Relaxed structures from a DFT study of Na on Si's site in SiC (F-43m)

They can include metastable forms and reference structures, such as a clean host or a free molecule. Learned potentials proposed many of the starting structures, and made any amorphous part.

A periodic cell (C36NaSi35, charge +1, net moment 4 μB), relaxed in HSE06 with forces of up to 0.15 eV/Å left:
72
Lattice="0 -4.3567 8.7134 8.7134 0 4.3567 -4.3567 8.7134 0" pbc="T T T"
C -1.087 3.27 1.09
C 1.293 1.286 1.285
Si 2.223 -0.015 2.216
Si -0.007 2.218 2.212
Si -2.177 4.357 2.188
Si 2.179 4.364 2.18
Si 0.001 6.525 2.177
C 1.094 -1.091 3.268
C -1.085 1.098 3.258
C 3.296 1.096 3.293
C 1.103 3.291 3.285
C -1.085 5.443 3.269
C 3.264 5.459 3.265
C 1.088 7.622 3.268
Si 0.006 0.016 4.34
Si 2.139 6.498 4.347
Si 4.37 0.001 4.369
Si -2.176 2.18 4.351
Si 2.188 2.186 4.363
Si 6.497 2.222 4.369
Si 0.002 4.357 4.357
Si 4.34 4.374 4.359
Si -2.167 6.535 4.355
C 3.272 -1.089 5.445
C 1.096 1.09 5.437
C -1.07 3.254 5.423
C -3.265 5.445 5.442
C 5.447 5.442 5.45
C 5.451 1.094 5.453
C 3.271 3.274 5.452
C 1.068 5.426 5.456
C 3.069 7.428 5.645
Si 0.015 -2.137 6.49
Si 2.186 0.007 6.526
Si 0.01 2.171 6.53
Si 4.353 2.186 6.541
Si -2.139 4.37 6.494
Si 2.176 4.351 6.541
Si -0.003 6.534 6.533
Si 6.501 0.018 6.574
Si 4.371 6.497 6.575
C -3.067 3.069 7.426
C 1.099 -1.092 7.617
C 5.421 -1.097 7.636
C -1.063 1.061 7.615
C 3.266 1.091 7.622
C 1.086 3.262 7.623
C 5.447 3.268 7.629
C -1.095 5.446 7.618
C 3.262 5.422 7.65
Si 6.528 -2.18 8.71
Si 2.219 -2.143 8.696
Si 0.013 -0.011 8.712
Si 4.351 0.003 8.707
Si -2.139 2.134 8.726
Si 2.173 2.173 8.71
Si 4.356 4.346 8.724
Si -0.011 4.353 8.697
C 5.415 -3.263 9.78
C 3.283 -1.064 9.811
C 7.618 -1.063 9.77
C 1.09 1.084 9.802
C 5.45 1.074 9.773
C -1.086 3.262 9.799
C 3.265 3.259 9.807
Si 4.355 -2.17 10.894
Si 6.534 0.005 10.883
Si 4.345 2.141 10.854
Si 2.137 4.343 10.853
C 7.424 -3.065 11.778
C 5.423 -1.056 11.977
Na 8.711 -4.356 13.067

A periodic cell (C36NaSi35, charge +1, net moment 4 μB), relaxed in DD-RSH-CAM with forces of up to 0.16 eV/Å left:
72
Lattice="0 -4.3567 8.7134 8.7134 0 4.3567 -4.3567 8.7134 0" pbc="T T T"
C -1.087 3.269 1.09
C 1.292 1.284 1.284
Si 2.223 -0.015 2.216
Si -0.007 2.217 2.212
Si -2.177 4.357 2.188
Si 2.179 4.364 2.18
Si 0.001 6.525 2.177
C 1.094 -1.091 3.268
C -1.085 1.098 3.257
C 3.296 1.096 3.293
C 1.103 3.291 3.285
C -1.085 5.443 3.269
C 3.265 5.459 3.265
C 1.088 7.622 3.268
Si 0.006 0.016 4.34
Si 2.139 6.498 4.347
Si 4.37 0.001 4.369
Si -2.176 2.18 4.351
Si 2.188 2.186 4.363
Si 6.498 2.222 4.369
Si 0.002 4.357 4.357
Si 4.34 4.374 4.359
Si -2.167 6.535 4.355
C 3.272 -1.089 5.445
C 1.096 1.09 5.437
C -1.07 3.254 5.423
C -3.265 5.445 5.442
C 5.447 5.442 5.449
C 5.451 1.094 5.453
C 3.271 3.273 5.452
C 1.068 5.426 5.456
C 3.071 7.429 5.644
Si 4.354 -2.179 6.533
Si 0.015 -2.137 6.49
Si 2.186 0.007 6.526
Si 0.009 2.171 6.53
Si 4.353 2.186 6.541
Si -2.139 4.37 6.494
Si 2.177 4.351 6.541
Si 6.501 0.017 6.574
Si 4.371 6.497 6.574
C -3.068 3.07 7.427
C 1.099 -1.093 7.617
C 5.421 -1.097 7.636
C -1.064 1.061 7.615
C 3.266 1.091 7.622
C 1.086 3.262 7.623
C 5.447 3.267 7.629
C -1.095 5.445 7.618
C 3.262 5.422 7.65
Si 6.528 -2.18 8.71
Si 2.219 -2.143 8.696
Si 0.013 -0.011 8.712
Si 4.352 0.003 8.707
Si -2.139 2.134 8.726
Si 2.173 2.173 8.71
Si 4.356 4.346 8.724
Si -0.011 4.353 8.697
C 5.415 -3.263 9.78
C 3.283 -1.064 9.811
C 7.618 -1.063 9.77
C 1.09 1.084 9.802
C 5.45 1.074 9.773
C -1.086 3.262 9.799
C 3.265 3.259 9.807
Si 4.355 -2.17 10.894
Si 6.534 0.005 10.883
Si 4.345 2.142 10.854
Si 2.137 4.343 10.853
C 7.425 -3.066 11.779
C 5.423 -1.057 11.977
Na 8.711 -4.356 13.067
